At the DFT-LDA level, GeO6Si2 in C222, orthorhombic (ε_biax = +1% in the (001) plane) shows a longest distance from O to its first shell of neighbours of 1.722 Å and a strain normal to the (001) plane of -1.268 %.
At the LAK level, CuPt-ordered Ga2PAs in R3m shows a volume of 22.4 Å³/atom.
According to DFT (PBE), Fe2O6PbSn in R3, rhombohedral (remark: without LO-TO splitting) has a top optical phonon of 586 cm-1.
At the PET-OMAD-S (machine-learned potential) level, MoN2Zr in P-6m2, hexagonal shows a volume of 12.5 Å³/atom.
According to DFT-LDA, GaGe2ScTe5 in P3m1, trigonal has an energy of formation of -0.41 eV/atom.
At the PET-MAD-S 1.6 (machine-learned potential) level, SrCd2As2 in P-3m1 (-2.4% biaxial strain in the (0001) plane) shows an energy relative to the unstrained cell of 10.53 meV/atom and a mean in-plane stress, positive in tension of -2.811 GPa.
At the RPBE level, Ni in Fm-3m (+1.6% uniaxial strain along [001], other dimensions held) shows a calculated band gap of 0.00 eV. As measured, unstrained Ni (Fm-3m) has a band gap of 0 eV (a metal, no gap).
At the DFT-LDA level, Au4O3S3 in C2, monoclinic (ε_biax = +2% in the (001) plane) shows an energy relative to the unstrained cell of 4.447 meV/atom and a mean in-plane stress, positive in tension of 2.334 GPa.
According to DFT (PBEsol), C2SiW in P3m1, trigonal has a volume of 11.4 Å³/atom.
At the DFT (PBE) level, SSn3Te2 in P-3m1, trigonal (remark: without LO-TO splitting) shows a top optical phonon of 172 cm-1.
At the revPBE level, Al2Co3Rh3 in P-6m2, hexagonal shows a net moment of 0.67 μB/atom.
At the PET-OMat-S (machine-learned potential) level, ordered Al0.5In0.5ZrN2 in Cmmm, orthorhombic shows a bulk modulus of 189 GPa.
At the DFT-LDA level, C54 Si2Ti in Fddd, orthorhombic (ε_biax = +1% in the (001) plane) shows a longest distance from Ti to its first shell of neighbours of 2.755 Å and a strain normal to the (001) plane of -0.325 %.
At the r2SCAN meta-GGA level, AlHfLuO5 in Amm2, orthorhombic (at 6 gigapascals) shows a longest distance from O to its first shell of neighbours of 2.317 Å and a change in volume of -3.302 %.
According to PET-OMat-S (machine-learned potential), CdPbTe2 in P3m1, trigonal has an energy of formation of -0.33 eV/atom.
According to MACE-MPA-0 (machine-learned potential), CoNiPt in P3m1, trigonal has a volume of 13.0 Å³/atom.
At the r2SCAN meta-GGA level, NiCu2Al3 in Fmm2 (on the lattice of IrCu2Al3) shows a mean distance to the nearest neighbour of 2.403 Å and a mean distance from the Ni site to its 13 nearest neighbours of 2.782 Å.
According to PET-OMAD-S (machine-learned potential), AsTa in I41md, tetragonal has an elastic constant C44 of 89.40 GPa.
According to LDA (VWN), FeMnNi2 in Pmmm, orthorhombic has a net moment of 0.00 μB/atom.
At the GFN1-xTB (tight binding) level, GeSi8C in Imm2 (+3.38% shear strain between [010] and [100]) (remark: doubtful: the gap is so narrow that the bands may be crossed or inverted) shows a calculated smallest direct gap of 0.127 eV.
At the DFT-LDA level, ordered W0.5Mo0.5Se2 in P-6m2, hexagonal (uniaxial strain ∥ [0001]: -2.25%, transverse dimensions constant) shows a calculated band gap of 0.63 eV. Measurements on W0.5Mo0.5Se2 (monolayer, P63/mmc) find an optical gap of 1.57 eV (monolayer, 300 K, photoluminescence).
At the DFT (PBE) level, GaInO3 in Cm, monoclinic (uniaxially strained by +2% along [010]) shows a calculated smallest direct gap of 1.109 eV. In experiments on unstrained GaInO3 (β-Ga2O3 type, C2/m), the band gap is 3.3 eV (approximate).
According to DFT (PBE), HfSi in Fm-3m (remark: doubtful: it includes the strain energy of another functional's geometry) has an energy relative to the Pnma structure of 253.3 meV/atom.
At the rigid-ion Morse (force field) level, Ruddlesden-Popper O4SnSr2 in I4/mmm, tetragonal (ε_biax = +1.2% in the (100) plane) shows a volume of 15.3 Å³/atom.